Calculated properties

## MgHf₃Co₄ in #166
r²SCAN results
calculated energy gap including spin-orbit interaction: 0.00 eV

## HfZrB₄ in #191
r²SCAN results
calculated energy gap including spin-orbit interaction: 0.00 eV

## TaFe₄Ni in #216
r²SCAN results
calculated energy gap including spin-orbit interaction: 0.00 eV

## NpRhIr2B2 in Cmmm
r²SCAN results
calculated energy gap including spin-orbit interaction: 0.00 eV

## Ag₂AuSb in #139
r²SCAN results
calculated energy gap including spin-orbit interaction: 0.00 eV

## MnSbTe in #14
r2SCAN+rVV10 results
calculated energy gap including spin-orbit interaction: 0.00 eV

## CmNbO₄ in #13
r²SCAN results
calculated energy gap including spin-orbit interaction: 2.70 eV

## NpB₄ in #127
r²SCAN results
calculated energy gap including spin-orbit interaction: 0.00 eV

## LaOs₂Si₂ in #139
r²SCAN results
calculated energy gap including spin-orbit interaction: 0.00 eV

## Na₃PtH₄ in #63
HSE results
calculated energy gap including spin-orbit interaction: 0.00 eV

## Ca2Rh3IrSi4 in P-4m2
r²SCAN results
calculated energy gap including spin-orbit interaction: 0.00 eV

## ScNiAuIn in #216
r²SCAN results
calculated energy gap including spin-orbit interaction: 0.00 eV

## defect pyrochlore PbSnO₃
HSE results
calculated energy gap including spin-orbit interaction: 0.00 eV
expt.: band gap = 2.8 eV (powder, UV-vis diffuse reflectance)

## Ta₂MoIr in #225
r²SCAN results
calculated energy gap including spin-orbit interaction: 0.00 eV

## Y5TeS4 in C2/m
r²SCAN results
calculated energy gap including spin-orbit interaction: 0.00 eV

## Hf₂ZrNi₂AuZn₃ in #38
r²SCAN results
calculated energy gap including spin-orbit interaction: 0.00 eV

## Ti₂IrAu₂ in #65
r²SCAN results
calculated energy gap including spin-orbit interaction: 0.00 eV

## Sc₄NiPt₂Zn in #166
r²SCAN results
calculated energy gap including spin-orbit interaction: 0.00 eV

## La₃Pt₄Zn₄ in #71
r²SCAN results
calculated energy gap including spin-orbit interaction: 0.00 eV

## Ba2AgAtO6 in R-3
HSE results
calculated energy gap including spin-orbit interaction: 0.00 eV

## Bi₃TeO₇ in #20
HSE results
calculated energy gap including spin-orbit interaction: 0.00 eV

## CaGa₂Sb₂ in #194
r2SCAN+rVV10 results
calculated energy gap including spin-orbit interaction: 0.00 eV

## Au₃In₂Si in #63
r²SCAN results
calculated energy gap including spin-orbit interaction: 0.00 eV

## La₄RuPt₂ in #55
r²SCAN results
calculated energy gap including spin-orbit interaction: 0.00 eV